crystal  space group  system  method  remark  result  experiment
AlBrS  Pna21  -  HSE06+D3  -  formation energy -1.1 eV/atom  -
BaCaCdSb2 (barium calcium cadmium antimonide)  Cmc21  temperature: 300  Boltzmann equation in PET-MAD, on a structure that the potential relaxed and DFT didn't  -  share of the lattice thermal conductivity that is tunnelling between modes at 300 K by the Boltzmann equation in a learned potential 26.69 %; share of the heat-carrying phonons' scattering that is by four-phonon collisions at 300 K by the Boltzmann equation in a learned potential 4.8 %; free path beyond which half of the heat is carried at 300 K by the Boltzmann equation in a learned potential 4.2 nm; lattice thermal conductivity along a at 300 K by the Boltzmann equation in a learned potential 0.73 W/(m K); lattice thermal conductivity along b at 300 K by the Boltzmann equation in a learned potential 0.34 W/(m K); lattice thermal conductivity along c at 300 K by the Boltzmann equation in a learned potential 0.48 W/(m K)  -
Ba3HN4Re  I4/mcm  -  r²SCAN with the gap of HSE06, with independent particles  -  film's extinction coefficient k at 193 nm 1.12; film's refractive index n at 193 nm 2.40  -
MgNi2V2O8 (magnesium nickel vanadium oxide)  Cmce  gap: HSE06, wavelength: 193, period: 100, width: 30, height: 150  an index that was given by hand  with an index that was given by hand  wire-grid extinction ratio at 193 nm 51.2 dB; wire-grid transmittance at 193 nm 28 %; film's refractive index n at 193 nm 2.19; film's extinction coefficient k at 193 nm 1.19  -
Na5Sr2N  R-3m  -  r2SCAN meta-GGA  -  formation energy -0.3 eV/atom  -
PtIrTeSe3  Pm  -  r2SCAN meta-GGA  -  density 9.12 g/cm³; cohesive energy 4.16 eV/atom  -
KBeP  P63/mmc  temperature: 300  Boltzmann equation in PET-MAD, on a structure that the potential relaxed and DFT didn't  -  mean lattice thermal conductivity at 300 K by the Boltzmann equation in a learned potential 15.77 W/(m K); lattice thermal conductivity in its best direction at 300 K by the Boltzmann equation in a learned potential 20.74 W/(m K); lattice thermal conductivity in its worst direction at 300 K by the Boltzmann equation in a learned potential 5.84 W/(m K); ratio of the best direction's lattice thermal conductivity to the worst's at 300 K by the Boltzmann equation in a learned potential 3.55; mean lattice thermal conductivity with one isotope of each element at 300 K by the Boltzmann equation in a learned potential 16.01 W/(m K); mean width of the phonons, as a share of their frequency, at 300 K by the Boltzmann equation in a learned potential 0.70 %  -
ScTiNbB6 (scandium titanium niobium boride)  P63/mmc  -  r2SCAN meta-GGA  -  formation energy -1.0 eV/atom  -
inverse trirutile Cr2WO6  P42/mnm  -  PBEsol+U, of the electrons alone, at long wavelengths  -  birefringence 0.127; refractive index 2.626  -
AlSb  Pm-3n  (111) surface  r2SCAN meta-GGA  -  ionization potential 5.2 eV  AlSb (phase not stated): ionisation energy = 5.22 eV (photothreshold)
Co3ZnTlSb12 (cobalt zinc thallium antimonide)  R-3  -  r2SCAN meta-GGA  -  magnetic moment 0.0 μB/atom  -
Ca2MgS3 (calcium magnesium sulfide)  P-3m1  -  HSE06 hybrid DFT  -  volume 21 Å³/atom  -
Ti5Ge2N8  R-3m  -  r2SCAN meta-GGA  -  density 5.24 g/cm³; energy above competing phases 95 meV/atom; cohesive energy 5.91 eV/atom; states at Fermi level 0.28 per eV per atom  -
PbO2 (lead oxide)  Fm-3m  -  r2SCAN meta-GGA  -  magnetic moment 0.0 μB/atom  -
tetragonal InSe2Tl  -  -  r²SCAN+rVV10  -  bulk modulus 32 GPa  -
HgIn2Se2Br3  P-1  -  r²SCAN+rVV10  -  formation energy -0.7 eV/atom  -
BaCdZnSb2 (barium cadmium zinc antimonide)  Pnma  temperature: 300  r²SCAN+rVV10  -  lattice thermal conductivity in its best direction at 300 K by the Boltzmann equation in r2SCAN 1.32 W/(m K); mean lattice thermal conductivity with one isotope of each element at 300 K by the Boltzmann equation in r2SCAN 0.86 W/(m K); share of the heat-carrying phonons' scattering that is by four-phonon collisions at 300 K by the Boltzmann equation in r2SCAN 12.9 %; free path beyond which half of the heat is carried at 300 K by the Boltzmann equation in r2SCAN 7.4 nm; lattice thermal conductivity along a at 300 K by the Boltzmann equation in r2SCAN 0.49 W/(m K); lattice thermal conductivity along b at 300 K by the Boltzmann equation in r2SCAN 1.32 W/(m K)  -
Mg2In3AlO8  C2/m  -  r2SCAN meta-GGA  without LO-TO splitting  highest zone-center phonon 698 cm-1  -
SrPt4As6 (strontium platinum arsenide)  R-3  -  HSE06 hybrid DFT  -  volume 20 Å³/atom  -
BaSrGa3 intermetallic  Cmcm  -  r2SCAN meta-GGA  -  resistivity at 300 K of a square wire 8 nm wide in r2SCAN, with any correction for spin-orbit coupling 89.3 μΩ cm; Drude lifetime of the electrons at 300 K in r2SCAN, with any correction for spin-orbit coupling 6.3 fs; phonon-limited resistivity at 77 K by Ziman's formula in r2SCAN, with any correction for spin-orbit coupling 31.76 μΩ cm; plasma energy in r2SCAN, with any correction for spin-orbit coupling 2.21 eV; rise of the phonon-limited resistivity with temperature at 300 K in r2SCAN, with any correction for spin-orbit coupling 0.347 % per K; ratio of the highest to the lowest resistivity by direction 13.92  -
Ni6ZrO8 (nickel zirconium oxide)  Fm-3m  -  r2SCAN meta-GGA  -  magnetic moment 0.0 μB/atom  -
LaRu2RhB2 (lanthanum ruthenium rhodium boride)  Cmmm  -  r2SCAN meta-GGA  -  density 9.51 g/cm³; energy above competing phases 28 meV/atom; cohesive energy 6.29 eV/atom; states at Fermi level 0.47 per eV per atom  -
AgHg3  P-6m2  -  r2SCAN meta-GGA  -  spin polarisation of the current, negative for the minority spin 0.00 %; lowest plasma frequency of any direction 6.13 eV; highest plasma frequency of any direction 7.06 eV; resistivity times mean free path 15.2 10⁻¹⁶ Ω m²; resistivity times mean free path, along the best axis 14.9 10⁻¹⁶ Ω m²; resistivity times mean free path, along the worst axis 15.3 10⁻¹⁶ Ω m²  -
SrRuO3 (strontium ruthenium oxide)  C2/c  -  r2SCAN meta-GGA  -  magnetic moment 0.4 μB/atom  SrRuO3 (orthorhombic distorted perovskite (GdFeO3 type), Pnma): saturation moment per atom = 0.28 μB (high-field magnetization)